Simulation summary

Formula; Symmetry; Case; experimental value; Functional; Remark; Result
MnCdPI; P3m1; -; -; PET-OMat-S (machine-learned potential); -; heat of formation -0.08 eV per atom
MoSeTe; -; 2D form; -; HSE06; -; VBM depth below vacuum 5.38 eV
ordered Ge0.25Si0.75; R3m; under 0.5 GPa pressure; Ge0.25Si0.75 (diamond-type random alloy, Fd-3m): highest zone-centre phonon 502 cm⁻¹ (film, 300 K, Raman scattering); GFN1-xTB (tight binding); without LO-TO splitting; ω_max(Γ) 448 cm-1
ordered AlAs0.5Sb0.5; R3m; (10-10)-plane biaxial strain: +1.6%; -; MACE-MPA-0+D3(BJ) (machine-learned potential); -; "ΔE vs. the undeformed cell 4.676 meV per atom; mean biaxial stress (tension positive) 1.806 GPa"
ordered EuS0.5Te0.5; P4/mmm; +2% axial strain along [001] at fixed cross-section; -; GGA-PBE; doubtful; "DOS near E_F (about ±0.2 eV) 0.649 states/eV per atom; spin polarization near the Fermi level 85.21 %"
delta3-molybdenum mononitride; -; (0001)-plane biaxial strain: -1%; unstrained MoN (P63mc): volume 10.01 Å³/atom (diffraction); PET-OMat-S (machine-learned potential); -; volume 10.0 Å³ per atom
Ge3Bi2Se3Te3; C2/m; -; -; SevenNet-l3i5 (machine-learned potential); -; lowest q = 0 optical phonon frequency ν_opt (minus sign if imaginary) -96.23 cm-1
hafnium molybdenum niobium nitride HfMo2Nb2N5; I4mm; -; -; WC; doubtful; DOS near E_F (about ±0.2 eV) 0.408 states/eV per atom
barium iron indium fluoride BaFeInF7; C2/c; -; -; PBE+U; -; largest atomic spin magnetic moment 3.770 μ_B
H4InNF4; I4/mcm; with the lattice vectors of H4GaNF4; -; PBE0; -; computed VBM–CBM gap 6.98 eV
hexagonal boron nitride; -; -; band gap 6.4 eV (hexagonal, approximate); PBE0@PBE; -; computed VBM–CBM gap 5.49 eV
WMoS4; -; sheet, -0.75% biaxial strain in its plane; -; HSE06@PBE; -; VBM depth below vacuum 5.98 eV
antimony telluride (Sb2Te3); -; 2D form; -; r²SCAN; -; electron affinity χ 4.25 eV
rubidium rhodium gold carbide Rb4RhAuC4; P-3m1; -; -; MACE-MPA-0 (machine-learned potential); -; lowest q = 0 optical phonon frequency ν_opt (minus sign if imaginary) 40.90 cm-1
lead lanthanum niobium oxide Pb2LaNbO6; Pmm2; -; -; GGA-PBE; -; average electron effective mass 0.41 mₑ
Sn3SiO8; Pmmm; -1% biaxial strain in the (010) plane; -; rigid-ion Morse (force field); -; volume 10.9 Å³ per atom
ordered Hf0.25Zr0.5Ti0.25O2; Pm; (001)-plane biaxial strain: -3%; -; GGA-PBE; -; volume 19.8 Å³ per atom
CuAu-I ordered In0.5Ga0.5As; -; under 6 GPa pressure; -; GGA-PBEsol; -; lowest q = 0 optical phonon frequency ν_opt (minus sign if imaginary) 43.99 cm-1
Mg2Zn3O5; I-4m2; +0.75% uniaxial strain along [001]; -; GGA-PBEsol; -; volume 11.9 Å³ per atom
calcium zinc oxide CaZn3O4; Pm; -; -; GGA-PBE; -; computed smallest valence-to-conduction band gap at the same k-point 1.283 eV
FeCoAl2As2; R-3m; -; -; GGA-PBE; -; computed VBM–CBM gap 0.00 eV
HfTiCN; P4/mmm; -; -; GGA-PBEsol; -; bulk modulus 276 GPa
ordered GeS0.25Se0.75; Pm; with the lattice vectors of Sn4SSe3; -; GW (G0W0@PBE); -; computed smallest valence-to-conduction band gap at the same k-point 1.515 eV
mercury bismuth bromide Hg2BiBr; R-3m; under 4 GPa pressure; -; GGA-PBE; -; "unit-cell parameter a 4.192 angstrom; D_calc 10.21 g/cm3; average distance from each atom to its closest neighbor 3.022 angstrom; minimum distance from Hg to its nearest neighbors 3.001 angstrom; maximum first-shell bond length around mercury 3.085 angstrom; volumetric change -10.35 %"
Zr3Ge3N8; C2; -; -; GGA-PBE; -; average electron effective mass 0.75 mₑ
AgCuSn; I4mm; at 8 GPa; -; GGA-PBE; -; "DOS near E_F (about ±0.2 eV) 0.261 states/eV per atom; mean Fermi speed 10.74 10⁵ m/s"
AgCdPO4; Cmcm; (001)-plane biaxial strain: -0.5%; -; GGA-PBE; -; volume 12.9 Å³ per atom
CSi7; R3; -; -; GGA-PBE; -; DOS near E_F (about ±0.2 eV) 0.133 states/eV per atom
B2 rhodium aluminide; Pm-3m; -; -; GGA-PBE; -; "DOS near E_F (about ±0.2 eV) 0.286 states/eV per atom; mean Fermi speed 5.500 10⁵ m/s"
lithium magnesium oxide LiMgO2; P4/mmm; under 10 GPa pressure; -; GGA-PBEsol; -; volume 9.3 Å³ per atom
Sb5As3; Cm; -; -; PET-MAD-S 1.6 (machine-learned potential); doubtful: it relaxed to a cell whose proportions differ from the given one's by over 8%; lowest q = 0 optical phonon frequency ν_opt (minus sign if imaginary) 44.51 cm-1
RuPt intermetallic; P4/mmm; with the lattice vectors of FeRu; -; GGA-PBEsol; without LO-TO splitting; ω_max(Γ) 342 cm-1